Calculated properties

* nickel oxide [R-3m], neutral vacancy on the Ni sublattice, periodic cell with 28 atoms: r²SCAN calculated largest E_g near the Fermi energy 1.556 eV, calculated energy separation between the highest filled and lowest empty states 0.000 eV; vs experiment: undoped NiO (R-3m): band gap = 3.5 eV (4 K, optical reflectivity)
* hcp copper (10-11) surface, 9.8 Å thick film: PBEsol+D3(BJ) N(E) within ~0.2 eV of E_F 0.352 states/eV per atom
* GeSi13 [R3m], neutral vacancy on the Si sublattice (site 3 of 13), periodic cell with 42 atoms: GGA-PBE (remark: doubtful) total magnetic moment per cell 0.120 μB, maximum local spin moment 0.013 μB
* ordered LiTa0.5Nb0.5O3 [R3], neutral vacancy on the Ta sublattice, periodic cell with 40 atoms: DFT-LDA total magnetic moment per cell 4.999 μB, maximum local spin moment 0.807 μB
* Nb4CN2 [I4/mmm]: GGA-PBE (remark: without LO-TO splitting) highest Γ-point phonon frequency 677 cm-1
* cubic Laves phase ThIr2, Lu replacing Th, 1 out of 8: GGA-PBEsol N(E) within ~0.4 eV of E_F 0.832 states/eV per atom
* A-type Y2O3 [P-3m1], neutral H interstitial, 30-atom cell: GGA-PBE calculated largest E_g near the Fermi energy 3.794 eV, calculated energy separation between the highest filled and lowest empty states 0.000 eV; vs experiment: undoped Y2O3 (Ia-3): band gap = 5.6 eV (approximate)
* ordered Ge0.75Sn0.25 [P-4m2], Al replacing Ge (next to 4 Ge), Al doping level: 4.17%: GGA-PBEsol (remark: doubtful: the k-mesh, or the interpolation on it, may be too coarse) N(E) within ~0.4 eV of E_F 0.170 states/eV per atom
* HfZr2N3 [P-3m1]: rev-vdW-DF2 (remark: doubtful: it includes the strain energy of another functional's geometry) formation energy per atom -2.06 eV per atom
* CsTl3Pb4Br12 [Pm]: GGA-PBE electron effective mass 0.47 m0
* Bi2Sb4Te5Se4, nanosheet: GGA-PBEsol E_mix (reference: Bi2Sb4Te9 and Bi2Sb4Se9 sheets of the same type) 11.67 meV per atom
* TaNb3N4 [P-6m2]: MACE-MPA-0 (machine-learned potential) formation energy per atom -1.10 eV per atom